Task: estimate the PBEsol result for hexagonal diamond Si in P63/mmc, #194 (shear strain of +2.25% between the [11-20] and [0001] directions).
Answer: theoretical band gap 0.27 eV
In the lab, unstrained Si (4-layer polytype, P63/mmc) shows a band gap of 1.2 eV (optical transmission).

Task: estimate the PBEsol result for Sn4S6SeTe in R3m, #160 (shear strain of +3.6% between the [11-20] and [0001] directions).
Answer: energy relative to the unstrained cell 2.436 meV/atom and shear stress 0.868 GPa

Q: What does PBEsol give for CuSrO6I in P-31c, #163 (remark: doubtful: the average over energy may be far from the value at the Fermi level itself, and can even change the other way)?
A: The density of states within about 0.4 eV of the Fermi level is 0.555 states/eV per atom.

Task: estimate the PBE0@PBE result for NbHfSrNaO6 in F-43m, #216 (+2% (001) biaxial strain).
Answer: theoretical smallest direct gap 4.986 eV

Q: What does PBEsol give for Ga4ZnMnO8 in F-43m, #216 (biaxially strained by +2% in the (111) plane, cell otherwise fixed) (remark: doubtful)?
A: The hole mass (harmonic mean over directions) is 3.626 m_e.

Task: estimate the HSE06+D3(BJ) result for Re2W2S5Te3 in P3m1, #156 (-2% (0001) biaxial strain).
Answer: density of states within about 0.4 eV of the Fermi level 0.249 states/eV per atom

Q: What does HSE06 give for HfLi2F6 in P-31m, #162 (at a pressure of 6 GPa)?
A: The theoretical smallest direct gap is 10.13 eV.

Task: estimate the SCAN result for ordered Sn0.5Ge0.5 in P63mc, #186.
Answer: volume 28.8 Å³/atom

Task: estimate the PBEsol result for Mg4SSe2Te in C222, #21 (-1.6% strain applied along the [001] axis).
Answer: theoretical band gap 2.17 eV

Task: estimate the r2SCAN result for Al2SSe2 in I41md (at 2 GPa).
Answer: volume 25.7 Å³/atom

Task: estimate the PBEsol result for AuMgSrSi2 in I-4m2, #119.
Answer: density of states within about 0.2 eV of the Fermi level 0.238 states/eV per atom, shear modulus (Hill average) 51.36 GPa, Young's modulus (Hill average) 125.7 GPa, elastic constant C11 134.7 GPa, elastic constant C12 36.56 GPa and elastic constant C13 47.60 GPa

Q: What does HSE06 give for AlWO4 in C2/m, #12 (+1.2% (001) biaxial strain)?
A: The volume is 10.0 Å³/atom.
In experiments on unstrained AlWO4 (C2/m), the volume is 9.78 Å³/atom (diffraction).

Q: What does vdW-DF2 give for WV2SiGe5 in P1, #1?
A: The density of states within about 0.2 eV of the Fermi level is 0.483 states/eV per atom.

Q: What does MACE-MPA-0 (machine-learned potential) give for Zn2Co3 in P4/mmm, #123?
A: The bulk modulus is 150 GPa.

Task: estimate the r²SCAN+rVV10 result for PtMo2VS8 in P2/m, #10 (lattice fixed to that of VMo2PtSe8).
Answer: mean distance to the nearest neighbour 2.429 Å and mean distance from the S site to its 3 nearest neighbours 2.431 Å

Q: What does PBEsol give for Ti3C2 in P-3m1, #164?
A: The energy of formation is -0.81 eV/atom.